First-principles data

We ran PBE+D3(BJ) on a two-dimensional (2D) nanosheet of 2H-TaS2 (thickness of 2 layers) and found that its mean distance to the closest neighbouring atom is 2.469 Å, its geometric thickness (center to center of the outermost atoms) is 9.029 Å and its average layer-to-layer distance is 5.884 Å.
We ran DFT-LDA on the (10-10) surface of wurtzite GaAs [P63mc] (10.6 Å film) and found that its computed minimum direct energy gap is 0.734 eV. When bulk GaAs (zincblende, F-43m) is measured, the band gap is 1.42 eV (300 K, spectroscopic ellipsometry).